According to HSE06, double perovskite NbO6Sr2Yb has a lattice parameter a of 5.774 Å, a unit-cell parameter b of 5.833 Å, a lattice parameter c of 10.001 Å and an angle between the a and c axes of 125.06 degrees. In experiments on it, a = 5.79, b = 5.817 Å (295 K, neutron powder diffraction, on the paper's own axes).
According to r²SCAN, monoclinic BGSe in Pc has a lattice parameter a of 7.697 Å, a unit-cell parameter b of 6.580 Å, a lattice parameter c of 14.876 Å and an angle between the a and c axes of 120.96 degrees. Measurements on it find a = 7.625, b = 6.511, c = 14.702 Å (X-ray diffraction, on the paper's own axes).
At the BEEF-vdW level, cubic HfMo2 in Fd-3m shows a lattice parameter a of 7.576 Å. In the lab, it shows a = 7.555 Å (η, MgCu2 type).
According to optB88-vdW, β-germanium disulfide in P21/c has a lattice parameter a of 6.778 Å, a unit-cell parameter b of 16.283 Å, a lattice parameter c of 11.332 Å and an angle between the a and c axes of 90.98 degrees. Experiment gives it a = 6.695, b = 16.037, c = 11.423 Å (monoclinic layered, single crystal, 300 K, single-crystal X-ray diffraction, on the paper's own axes).
At the r2SCAN+rVV10 level, hexagonal Sc5Sn3 in P63/mcm shows a lattice parameter a of 8.400 Å and a lattice parameter c of 6.066 Å. Experimentally, it has a = 8.35, c = 6.055 Å (diffraction).
According to PBE+U, rhombohedral nickel carbonate in R-3c has a lattice parameter a of 4.673 Å and a lattice parameter c of 15.021 Å. In the lab, NiCO3 (R-3c) shows a = 4.598, c = 14.723 Å (calcite type, 299 K, X-ray diffraction).
According to vdW-DF2, L21 AlCo2Ti has a lattice parameter a of 5.924 Å. As measured, it has a = 5.847 Å (L2_1 (Heusler)).
According to revPBE+D3, L12 Rh3Sc has a lattice parameter a of 3.860 Å. Measurements on it find a = 3.898 Å (diffraction).
According to SCAN, monoclinic CuHgO6Se2 in P21/c has a lattice parameter a of 7.557 Å, a unit-cell parameter b of 10.443 Å, a lattice parameter c of 7.478 Å and an angle between the a and c axes of 94.68 degrees.
According to r2SCAN+D4, Co3Al2Si3O12 in Ia-3d has a lattice parameter a of 11.410 Å. When Co3Al2Si3O12 (Ia-3d) is measured, a = 11.46 Å (diffraction).
At the HSE06+D3 level, omeiite (As2Os) shows a lattice parameter a of 5.356 Å, a unit-cell parameter b of 6.130 Å and a lattice parameter c of 2.963 Å. As measured, As2Os (Pnnm) has a = 5.412, b = 6.19, c = 3.013 Å (on the paper's own axes).
At the B3LYP level, TiP-type molybdenum monocarbide shows a lattice parameter a of 3.041 Å and a lattice parameter c of 10.583 Å. When MoC (P63/mmc) is measured, a = 2.932, c = 10.97 Å (γ', TiP type, probably stabilised by oxygen or other impurities).
At the OFR2 level, Heusler MnRu2Si in Fm-3m shows a lattice parameter a of 5.856 Å. In the lab, it shows a = 5.887 Å (powder).
According to AM05, cubic barium titanate in Pm-3m has a lattice parameter a of 3.976 Å. In the lab, it shows a = 4 Å (cubic perovskite, approximate).
At the PBE level, Co3Sn2S2 in R-3m shows a lattice parameter a of 5.391 Å and a lattice parameter c of 13.165 Å. Experiment gives it a = 5.368, c = 13.183 Å (shandite, single crystal, hexagonal setting, diffraction).
At the PBE level, hexagonal BBi3O9Te in P63 shows a lattice parameter a of 8.971 Å and a lattice parameter c of 5.877 Å. Measurements on BBi3O9Te (P63) find a = 8.751, c = 5.898 Å (293 K, diffraction).